First-principles data

Formula, Symmetry, Theory, Remark, Result, expt.
MgLa2TiO6, C2/m, r2SCAN+D3(BJ), without LO-TO splitting, top optical phonon 738 cm-1, "MgLa2TiO6 (P21/c): highest zone-centre phonon 722.2 cm⁻¹ (powder, Raman)"
In2Ga2AsSb3, Pmm2, SG4, -, elastic Debye temperature 219.2 K, -
chalcopyrite LiAlTe2, -, PET-OMat-S (machine-learned potential), -, energy of formation -0.73 eV/atom, -
Ni4AuGa3, P4/mmm, HSE12s+SOC, -, density of states within about 0.2 eV of the Fermi level 0.375 states/eV per atom, -